DFT results

Se4 Tl3 V1 (I-43m) by HSE → calculated minimum vertical gap between the valence and conduction bands 2.30 eV
Cs3YBi2 (Ibam) by HSE → calculated minimum vertical gap between the valence and conduction bands 0.96 eV
P2 Se6 Sn2 (Pc) by HSE → calculated minimum vertical gap between the valence and conduction bands 2.15 eV; vs experiment: band gap 2.0 eV (77 K)
Co1 Ir1 Na2 S4 (P2/m) by HSE → calculated minimum vertical gap between the valence and conduction bands 1.55 eV
wurtzite AlP (P63mc) by HSE06+D3 → calculated minimum vertical gap between the valence and conduction bands 3.34 eV, density 2.42 g/cc, formation energy ΔE_cp relative to the most competing phases 6 meV per atom; vs experiment: AlP (cubic, F-43m): density 2.4 g/cm³ (300 K); AlP (zincblende, F-43m): smallest direct gap 3.63 eV (at zone centre, extrapolated to 0 K)
Bi1 Nb1 Ru1 (F-43m) by HSE → calculated minimum vertical gap between the valence and conduction bands 2.19 eV
Cu2 Pb1 S4 Si1 (P3121) by HSE → calculated minimum vertical gap between the valence and conduction bands 2.49 eV
Cl1 Ga1 O1 (P4/nmm) by HSE06+D3 → calculated minimum vertical gap between the valence and conduction bands 2.62 eV, density 4.46 g/cc
Cu3 S1 Se2 Ta1 Te1 (Cm) by HSE → calculated minimum vertical gap between the valence and conduction bands 2.75 eV
Ca1 Cs2 F4 (I4/mmm) by HSE → calculated minimum vertical gap between the valence and conduction bands 8.47 eV
Sb2Te5O16F8 (P-1) by HSE06+D3 → calculated minimum vertical gap between the valence and conduction bands 3.41 eV, density 5.76 g/cc, formation energy ΔE_cp relative to the most competing phases 36 meV per atom
Er1 I1 Se1 (Pmmn) by HSE (remark: 4f levels left out) → calculated minimum vertical gap between the valence and conduction bands 2.94 eV
I1 In1 Mg1 O6 (P42nm) by HSE → calculated minimum vertical gap between the valence and conduction bands 2.96 eV
Be1 Ra1 Se2 (C2/c) by HSE → calculated minimum vertical gap between the valence and conduction bands 3.47 eV
Al1 F2 H1 (C2/c) by HSE → calculated minimum vertical gap between the valence and conduction bands 7.56 eV
O4 Te1 Th1 (Pbcn) by r2SCAN+D4 → calculated minimum vertical gap between the valence and conduction bands 3.46 eV
Cu2 O3 Sn1 (C2/m) by HSE → calculated minimum vertical gap between the valence and conduction bands 0.74 eV, calculated E_g^SOC 0.72 eV
layered α-LiAlO2 by HSE → calculated minimum vertical gap between the valence and conduction bands 8.53 eV
As2 S1 Zn2 (P2221) by HSE → calculated minimum vertical gap between the valence and conduction bands 2.33 eV
ThCl4 (I41/a) by HSE → calculated minimum vertical gap between the valence and conduction bands 5.40 eV
Ba1 Sc2 Te4 (Pnma) by HSE → calculated minimum vertical gap between the valence and conduction bands 1.04 eV
Cu1 Na1 Se1 (P63/mmc) by HSE → calculated minimum vertical gap between the valence and conduction bands 1.15 eV
CsNdNb2O7 (Pmc21) by r²SCAN (remark: 4f levels left out) → calculated minimum vertical gap between the valence and conduction bands 3.04 eV
Hf1 Na2 O3 (C2/c) by HSE → calculated minimum vertical gap between the valence and conduction bands 6.39 eV
Cd3Zn2Cl10 (R-3m) by HSE → calculated minimum vertical gap between the valence and conduction bands 3.76 eV
Mg2 O3 Zn1 (Immm) by HSE → calculated minimum vertical gap between the valence and conduction bands 5.38 eV
Cs3SbO4 (Pmmn) by HSE → calculated minimum vertical gap between the valence and conduction bands 4.53 eV
N3 W1 Y1 (Ima2) by HSE → calculated minimum vertical gap between the valence and conduction bands 2.09 eV
YAgS2 (P1) by HSE → calculated minimum vertical gap between the valence and conduction bands 2.65 eV
TlBi(PO4)2 (Pm) by HSE → calculated minimum vertical gap between the valence and conduction bands 2.80 eV
Ba1 Ga1 H1 Sn1 (P3m1) by r²SCAN → calculated minimum vertical gap between the valence and conduction bands 0.55 eV
Al1 O4 V1 (C2/m) by HSE → calculated minimum vertical gap between the valence and conduction bands 3.91 eV